First-principles data

Q: What does HSE12 give for Sb substituting for Mo in MoP in P3m1 (1 in 18)?
A: The average DOS within approximately ±0.4 eV of the Fermi level is 0.284 states/eV per atom.

Q: What does WC give for In_Mg (11-fold site) in hexagonal intermetallic BaMg6Ag4 in P-6m2 (1 in 18)?
A: The average DOS within approximately ±0.4 eV of the Fermi level is 0.516 states/eV per atom.

Q: What does DFT (LDA) give for Ni_Ti in rocksalt TiN (1 in 16)?
A: The average DOS within approximately ±0.4 eV of the Fermi level is 0.473 states/eV per atom, the spin polarisation of the electronic states near the Fermi level is -10.54 %, the total spin magnetic moment of the cell is 1.346 μ_B and the maximum spin magnetic moment on a single atom is 0.910 μ_B.

Q: What does r2SCAN+SOC give for the (110) surface of WRu2Si in P4/mmm (8.1 Å film)?
A: The specific surface energy is 2.68 J/m^2.

Task: estimate the OFR2 result for NbCr2Se2S4 in Cm.
Answer: net magnetic moment μ 0.56 μ_B/atom

Task: estimate the mBEEF result for orthorhombic rubidium vanadium oxide (RbVO3) in Pbcm.
Answer: calculated Eg 3.35 eV
When it is measured, the band gap is 3.1 eV (powder, 295 K, diffuse reflectance).

Task: estimate the r2SCAN+D3(BJ) result for V2MoS6 in C2/m.
Answer: mean interlayer distance 5.964 Å

Task: estimate the r2SCAN+D3(BJ) result for a free-standing 2D crystal of monoclinic In6TeS2Se3 in Cm (1 layer) (remark: doubtful).
Answer: E_vac − E_VBM 6.01 eV

Q: What does DFT-r2SCAN give for GeS2-II?
A: The VRH shear modulus G is 16.50 GPa, the VRH Young's modulus is 40.38 GPa, the elastic tensor component C11 is 46.02 GPa, the elastic tensor component C12 is -0.70 GPa, the elastic tensor component C13 is 25.15 GPa and the elastic tensor component C33 is 46.11 GPa.
When GeS2 (amorphous) is measured, the shear modulus is 8.9 GPa and the Young's modulus is 20 GPa.

Task: estimate the DFT (LDA) result for the (11-20) surface of UPt in R-3m (8.5 Å film) (remark: doubtful).
Answer: WF 3.96 eV

Q: What does DFT-HSE06 give for a (110) surface slab of intermetallic HfPtNiIn (about 9 Å thick, with Sn for the outermost In)?
A: The WF is 4.27 eV.

Task: estimate the DFT-r2SCAN result for Pb_Zr in rhombohedral aluminum zirconium carbide (Al4Zr2C5) in R-3m (1 in 6).
Answer: lattice constant a 3.356 Å, c 41.26 Å, average nearest-neighbor distance at the 6-coordinate dopant site 2.481 Å and ΔV_atom/V_atom 1.437 %